{"compound": "rhombohedral HgCrF6", "space_group": "#148", "method": "GAM", "maximum spin magnetic moment on a single atom [Bohr magnetons]": 2.107}
{"compound": "cubic Ba2LaRhO6", "space_group": "#225", "method": "DFT-HSE06", "maximum spin magnetic moment on a single atom [Bohr magnetons]": 1.298}
{"compound": "VCl3", "space_group": "R-3", "system": "sheet, 2 layers", "method": "DFT-r2SCAN", "maximum spin magnetic moment on a single atom [Bohr magnetons]": 1.863}
{"compound": "Pb2RuBiO6", "system": "(001)-oriented slab, ca. 8 Å thick, in the ordered crystal's own setting, outermost Pb sites occupied by Sn", "method": "DFT-HSE06", "maximum spin magnetic moment on a single atom [Bohr magnetons]": 1.514}
{"compound": "akimotoite (magnesium metasilicate)", "space_group": "#148", "system": "Zr at the Mg position, 1 of 8 replaced", "method": "DFT-r2SCAN", "remark": "doubtful", "maximum spin magnetic moment on a single atom [Bohr magnetons]": 0.940}
{"compound": "rhombohedral Ba2AuP", "space_group": "#166", "system": "neutral P vacancy, supercell of 28 atoms", "method": "DD-RSH-CAM", "maximum spin magnetic moment on a single atom [Bohr magnetons]": 0.014}
{"compound": "monoclinic Mn2V3O8", "space_group": "#12", "method": "DFT-HSE06", "maximum spin magnetic moment on a single atom [Bohr magnetons]": 4.549}
{"compound": "orthorhombic LaCrS3(010) surface", "space_group": "#62", "system": "5.7 Å thin film", "method": "r²SCAN+rVV10", "maximum spin magnetic moment on a single atom [Bohr magnetons]": 2.838}
{"compound": "tetragonal potassium ferrite", "space_group": "#122", "method": "OFR2", "maximum spin magnetic moment on a single atom [Bohr magnetons]": 3.541, "lab value": "KFeO2 (Pbca): ordered moment 3.91 μB (for Fe, neutron powder diffraction)"}
{"compound": "LiNi2IO6", "space_group": "R3", "system": "neutral I vacancy, 40-atom cell", "method": "DFT-r2SCAN", "remark": "doubtful", "maximum spin magnetic moment on a single atom [Bohr magnetons]": 1.694}
{"compound": "Ca2CoO3", "space_group": "Immm", "method": "DFT-HSE06", "maximum spin magnetic moment on a single atom [Bohr magnetons]": 0.983}
{"compound": "orthorhombic strontium stannate", "space_group": "#74", "system": "W at the Sn position, 1 of 6 replaced", "method": "B3LYP", "remark": "doubtful: differences from other cells or methods may come from unequal k-meshes, smearings or other settings", "maximum spin magnetic moment on a single atom [Bohr magnetons]": 1.063}
{"compound": "trigonal CrCdO6I(11-20) surface", "space_group": "#149", "system": "10.2 Å thin film", "method": "DFT-HSE06", "remark": "not the ground state; doubtful: two programs disagree under PBEsol", "maximum spin magnetic moment on a single atom [Bohr magnetons]": 2.514}
{"compound": "pyroxene-type iron metagermanate", "method": "HSE12", "maximum spin magnetic moment on a single atom [Bohr magnetons]": 3.630}
{"compound": "rhombohedral Zr3VTe8", "space_group": "#166", "method": "HSE06+D3(BJ)", "maximum spin magnetic moment on a single atom [Bohr magnetons]": 1.917}
{"compound": "B3 zinc oxide", "system": "Pt at the Zn position, 1 of 16 replaced", "method": "PBEsol+U", "maximum spin magnetic moment on a single atom [Bohr magnetons]": 1.068}